## In3AlNAs3 [R3m]
r2SCAN results
density of electronic states g(E) within roughly 0.2 eV on either side of the Fermi level: 0.079 states/eV per atom

## D019 Ti3In [P63/mmc], +0.5% (0001) biaxial strain
PET-OMat-S (machine-learned potential) results
strain energy E_s: 0.521 meV per atom
average in-plane stress (tensile positive): 0.850 GPa

## BaSrGa6AlIn [Imm2], +1% biaxial strain in the (010) plane
r2SCAN results
average in-plane stress (tensile positive): 0.904 GPa

## A15 V3Au, +1% [110] uniaxial strain
LDA results
computed bandgap: 0.00 eV
experiment: unstrained V3Au (A15, Pm-3n): band gap 0 eV (a metal, no gap)

## RbZnP [P-6m2]
BEEF-vdW results
m_e*: 0.11 m_e

## Cs2LiFeC6N6 [Fm-3m]
PBEsol results
lattice constant a: 10.44 angstrom
crystallographic density D_x: 2.832 g/cm³
mean nearest-neighbour (NN) spacing: 1.599 angstrom
experiment: a = 10.571 Å (diffraction)

## HfNi6Ge6 [P6/mmm], (0001) plane strained biaxially by +1.5%, remaining dimensions unchanged
LDA results
density of electronic states g(E) within roughly 0.4 eV on either side of the Fermi level: 0.601 states/eV per atom

## In2Te2ClBr [Cm]
rVV10 results
orientationally averaged effective hole mass (harmonic average): 1.053 m_e
VRH shear modulus G: 6.67 GPa
modulus of elasticity (Hill average): 17.64 GPa
Voigt-Reuss-Hill Poisson ratio ν_VRH: 0.322